- L10 PtV, uniaxial strain ∥ [001]: +2%, transverse dimensions constant: TPSS calculated band gap 0.00 eV
- Al3B2As5 in R3m, +2.4% biaxial strain in the (10-10) plane, other dimensions held: MS0 calculated minimum direct band gap 0.955 eV
- Rb4SSe in No. 123: PET-OMat-S (machine-learned potential) polycrystalline shear modulus in the Voigt-Reuss-Hill approximation 6.81 GPa, polycrystalline Young's modulus (Hill) 17.66 GPa, elastic constant C11 22.71 GPa, elastic constant C12 11.85 GPa, elastic constant C13 8.53 GPa, elastic constant C33 27.00 GPa
- Zn3Mg2S5 in No. 160, +3.38% shear deformation between [1-100] and [11-20]: B3PW91 calculated minimum direct band gap 3.763 eV
- PtAu in P4/nmm: SG4 mean atomic volume 15.9 A^3/atom
- MnHfO3 in R-3: HSE06 hybrid DFT calculated band gap 4.81 eV
- AlPdSrBa in No. 160: mBEEF DOS within ~0.2 eV of E_F 0.958 states/eV per atom, average Fermi velocity 3.111 10⁵ m/s
- ZnTi2N MAX phase: MACE-MPA-0 (machine-learned potential) lowest optical phonon frequency at Γ (imaginary shown as negative) 70.87 cm⁻¹
- InScN2 in No. 160: AM05 directional harmonic mean hole mass ⟨1/m_h*⟩⁻¹ 0.934 m_e
- delta-Ni3Nb, (010) biaxial strain, ε = +1.6%: r2SCAN meta-GGA a-axis lattice constant 4.282 angstrom, lattice constant b 5.007 angstrom, c-axis lattice parameter 4.584 angstrom, ρ 9.090 g/cm3, mean nearest-neighbour distance 2.503 angstrom, shortest Nb–X distance (X in the first shell) 2.509 angstrom [observed: Ni3Nb (Pmmn): a = 4.25, b = 5.11, c = 4.54 Å (diffraction, on the paper's own axes)]
- Al2CuAuSe4 in No. 82: r2SCAN+D3(BJ) conduction-band effective mass 0.13 m_e
- Pb3Si3Ge2 in No. 25: optB88-vdW DOS within ~0.4 eV of E_F 0.213 states/eV per atom, polycrystalline shear modulus in the Voigt-Reuss-Hill approximation 20.12 GPa, polycrystalline Young's modulus (Hill) 51.97 GPa, maximum phonon frequency at Γ (simulation cell) 327.5 cm⁻¹, formation energy referenced to the Pmm2 phases of Pb3Ge5 and Pb3Si5 30.41 meV/atom, Poisson's ratio (Hill) 0.292
- AlAu2Ag2 in No. 12: r2SCAN meta-GGA formation energy per atom -0.16 eV atom⁻¹
- Ni2Nb3 in No. 139: PET-OMat-S (machine-learned potential) formation energy per atom -0.10 eV atom⁻¹
- CsBr in No. 160: HSE06 hybrid DFT calculated band gap 5.21 eV [observed: CsBr (CsCl type, Pm-3m): band gap = 7.3 eV (mostly low-temperature values)]
- Ge2STeSe2 in No. 8: r2SCAN+D3(BJ) ρ 4.179 g/cm3, mean nearest-neighbour distance 2.344 angstrom, a-axis lattice constant 11.15 angstrom, lattice constant b 6.156 angstrom, c-axis lattice parameter 6.352 angstrom, conventional unit cell angle β 122.5 °
- In3GaPAs3 in R3m: HSE06 hybrid DFT calculated minimum direct band gap 0.356 eV
- SiP in No. 166, pressurized to 4.5 GPa: DFT-LDA (remark: without LO-TO splitting) ω_max(Γ) 573 cm⁻¹ [observed: SiP (Cmc21) at ambient pressure: highest zone-centre phonon = 554 cm⁻¹ (polarised Raman)]
- PbCu2SiSe2Te2 in C2: r2SCAN+rVV10 mean atomic volume 25.0 A^3/atom
- SnCuCoTi in No. 216: DFT-LDA mean atomic volume 13.5 A^3/atom
- FeTi3Co4 in No. 229: WC DOS within ~0.2 eV of E_F 1.583 states/eV per atom, spin polarization ratio near the Fermi energy -22.15 %, highest spin moment of any atom 2.655 μ_B
- TaW3GeSi7 in No. 99: PET-MAD-S 1.6 (machine-learned potential) (remark: without LO-TO splitting) ω_max(Γ) 447 cm⁻¹
- Cd5ZnMgTe7 in No. 8, pressurized to 4 GPa: r2SCAN meta-GGA mean atomic volume 31.4 A^3/atom
- Cu2CdTi6 in No. 69: DFT (PBEsol) DOS within ~0.4 eV of E_F 0.958 states/eV per atom, polycrystalline shear modulus in the Voigt-Reuss-Hill approximation 43.37 GPa, polycrystalline Young's modulus (Hill) 116.5 GPa, maximum phonon frequency at Γ (simulation cell) 299.0 cm⁻¹, Poisson's ratio (Hill) 0.343, polycrystalline longitudinal sound velocity 5.435 km s⁻¹
- PtTi2N in No. 166, at the lattice parameters of Ti2RhN: r2SCAN meta-GGA mean nearest-neighbour distance 2.221 angstrom, average Pt-site bond length (12 nearest neighbors) 2.833 angstrom
- AlB2-type TaB2 in P6/mmm, -3% uniaxial strain along [11-20], other dimensions held: PET-MAD-S 1.6 (machine-learned potential) lowest optical phonon frequency at Γ (imaginary shown as negative) 416.6 cm⁻¹
- AlYB in No. 63, at the lattice parameters of YAlC: WC DOS within ~0.2 eV of E_F 0.610 states/eV per atom
- K6B2SbAsP2 in No. 1: DFT (PBEsol) K_0 18 GPa
- YSc2 in No. 139: optB88-vdW formation energy per atom 0.06 eV atom⁻¹
- PdCu4Sn in F-43m: PET-OMAD-S (machine-learned potential) lowest optical phonon frequency at Γ (imaginary shown as negative) 38.17 cm⁻¹
- TiMoGe2Si2 in C2: MACE-MPA-0 (machine-learned potential) K_0 158 GPa
- RhBaSbO6 in No. 149: optPBE-vdW magnetic moment 0.22 μB/atom